DFT results

Q: What does HSE06 give for CsInTe2 (C2/c, No. 15) (structure relaxed with r2SCAN+rVV10)?
A: The theoretical electronic band gap is 2.29 eV.
As measured, CsInTe2 (I4/mcm) has a band gap of 2.16 eV.

Task: estimate the r2SCAN0 result for MgTe2O5 (Pbcn, No. 60).
Answer: theoretical electronic band gap 4.35 eV

Q: What does PBEsol, Reuss's bound at 300 K, on the crystal relaxed again in that give for sodium nitrite (Imm2, No. 44)?
A: The incompressibility is 19 GPa.
When NaNO2 (Imm2) is measured, the bulk modulus is 21.9 GPa (single crystal, X-ray diffraction in a diamond anvil cell).

Task: estimate the PBEsol result for EuIn2As2 (P63/mmc, No. 194).
Answer: average volume per atom 26.9 Å^3/atom
When it is measured, the volume is 27.42 Å³/atom (90 K, diffraction).

Q: What does SCAN give for silver(I) iodate (Pca21, No. 29)?
A: The average volume per atom is 15.4 Å^3/atom.
In experiments on AgIO3 (Pca21), the volume is 15.94 Å³/atom (diffraction).

Q: What does RPBE give for Pr2Te4O11 (C2/c, No. 15)?
A: The average volume per atom is 18.5 Å^3/atom.
As measured, it has a volume of 14.89 Å³/atom (diffraction).

Task: estimate the OFR2 result for chalcopyrite silver gallium diselenide.
Answer: length of lattice vector a 5.932 Å and unit-cell parameter c 11.044 Å
As measured, AgGaSe2 (I-42d) has a = 5.973, c = 10.85 Å (chalcopyrite).

Q: What does r2SCAN+D4 give for Tl4PbTe3 (I4/mcm)?
A: The theoretical electronic band gap is 0.42 eV.
In the lab, Tl4PbTe3 (I4/mcm) shows a band gap of 0.19 eV (tetragonal, single crystal, ellipsometry / UV-vis diffuse reflectance).

Q: What does r2SCAN+D4 give for wurtzite-derived Zn2PN3?
A: The length of lattice vector a is 9.294 Å, the unit-cell parameter b is 5.427 Å and the unit-cell parameter c is 4.914 Å.
Measurements on it find a = 9.378, b = 5.477, c = 4.924 Å (powder X-ray diffraction, on the paper's own axes).

Q: What does SCAN give for Tl2TeBr6 (P4/mnc)?
A: The theoretical electronic band gap is 2.23 eV.
As measured, it has an optical gap of 2.06 eV (optical).

Q: What does r2SCAN+D4 give for rhombohedral tetraboron carbide (R-3m, No. 166)?
A: The longitudinal sound velocity is 14.0 km/s, the transverse speed of sound is 8.70 km/s and the θD is 1465 K.
Experimentally, it has a longitudinal speed of sound of 14.04 km/s (polycrystal, ultrasonic), a transverse speed of sound of 8.75 km/s (ceramic, hot pressed, 97% purity, 99% dense, average of seven samples, ultrasonic pulse-echo) and a Debye temperature of 1300 K (rhombohedral).

Q: What does HSEsol give for spinel CoCr2O4 (Fd-3m)?
A: The heat of formation is -2.24 eV/atom.
In the lab, CoCr2O4 (Fd-3m) shows a formation enthalpy of -1430 kJ/mol, or -2.12 eV/atom (298 K, thermochemical tables).

Task: estimate the revPBE+D3 result for rock-salt SrS (Fm-3m).
Answer: ε(0) 10.9
In the lab, SrS (Fm-3m) shows a static permittivity of 9.4.

Q: What does DD-RSH-CAM with spin-orbit coupling give for ScSI (Pmmn) (on the r2SCAN+rVV10 structure)?
A: The theoretical electronic band gap is 3.17 eV.

Q: What does vdW-DF-cx give for A15 triniobium germanide (Pm-3n, No. 223)?
A: The length of lattice vector a is 5.111 Å.
As measured, it has a = 5.174 Å (β-W, arc-melted, annealed).

Q: What does HSE06 give for BeAl2O4 (Pnma)?
A: The theoretical smallest direct gap is 8.34 eV.
Experiment gives it a band gap of 9.0 eV (chrysoberyl, single crystal).

Q: What does optB86b-vdW give for orthorhombic perovskite neodymium scandium oxide?
A: The average volume per atom is 12.9 Å^3/atom.
In the lab, it shows a volume of 12.91 Å³/atom (diffraction).

Task: estimate the r2SCAN result for cubic Laves phase GdAl2.
Answer: incompressibility 82 GPa
As measured, GdAl2 (Fd-3m) has a bulk modulus of 80 GPa.

Task: estimate the vdW-DF3-opt2 result for CrP4 (C2/c).
Answer: length of lattice vector a 5.190 Å, unit-cell parameter b 10.720 Å, unit-cell parameter c 5.688 Å and β 110.30 deg
When it is measured, a = 5.192, b = 10.761, c = 5.77 Å (powder X-ray diffraction, on the paper's own axes).

Q: What does r2SCAN+D4 give for zinc-blende indium(III) arsenide (F-43m, No. 216)?
A: The second-order elastic constant C33 is 84.2 GPa, the second-order elastic constant C44 is 38.9 GPa and the second-order elastic constant C66 is 38.9 GPa.
Measurements on it find a C44 of 39.59 GPa (zincblende, 298 K, n-type, ultrasound).

Task: estimate the PBEsol result for stibnite antimony(III) sulfide (Pnma, No. 62) (structure relaxed with r2SCAN+rVV10) (remark: on the structure from r²SCAN+rVV10).
Answer: electronic dielectric constant 12.8
Experiment gives it an electronic permittivity of 7.2 (orthorhombic, in the basal plane).

Q: What does r2SCAN0 give for Ag2VI3O11 (Pbca) (on the r2SCAN+rVV10 structure)?
A: The theoretical smallest direct gap is 3.00 eV.

Task: estimate the vdW-DF3-opt2 result for orthorhombic heptachromium tricarbide.
Answer: site-resolved spin magnetic moment of Cr 0.00 μB

Q: What does LDA give for hexagonal close-packed zirconium?
A: The length of lattice vector a is 3.146 Å and the unit-cell parameter c is 5.085 Å.
In experiments on it, a = 3.232, c = 5.147 Å (alpha, close-packed hexagonal).

Task: estimate the rev-vdW-DF2 result for zinc-blende CdS (F-43m).
Answer: second-order elastic constant C33 68.7 GPa, second-order elastic constant C44 24.4 GPa and second-order elastic constant C66 24.4 GPa

Q: What does r2SCAN0 give for cobalt monoboride (Pnma, No. 62)?
A: The length of lattice vector a is 5.123 Å, the unit-cell parameter b is 3.091 Å and the unit-cell parameter c is 3.899 Å.
As measured, it has a = 5.25, b = 3.042, c = 3.956 Å (powder X-ray diffraction, on the paper's own axes).

Q: What does LDA give for cubic Laves phase ZrFe2?
A: The heat of formation is -0.24 eV/atom.
Experiment gives it a formation enthalpy of -75 kJ/mol.

Q: What does LC-ωPBE give for Ba2In2Se5 (Pbca, No. 61) (structure relaxed with r2SCAN+rVV10)?
A: The theoretical smallest direct gap is 6.98 eV.

Q: What does revTPSS, Reuss's bound, as under hydrostatic pressure give for dwornikite (NiSO4·H2O)?
A: The incompressibility is 57 GPa.
In experiments on it, the bulk modulus is 60 GPa (monoclinic kieserite type (alpha), high-pressure crystallography).

Task: estimate the B3LYP result for 3C-elemental silver.
Answer: average volume per atom 18.9 Å^3/atom
In experiments on it, the volume is 17.06 Å³/atom (diffraction).

Task: estimate the BLYP result for BaMn2As2 (I4/mmm).
Answer: site-resolved spin magnetic moment of Mn 3.48 μB
When BaMn2As2 (I4/mmm) is measured, the ordered moment is 3.9 μB (ThCr2Si2 type, for Mn).

Task: estimate the r2SCAN result for B1 lithium hydride.
Answer: ωTO(Γ) 604 cm-1
In experiments on LiH (Fm-3m), the zone-centre TO phonon is 584 cm⁻¹ (table mostly at 300 K).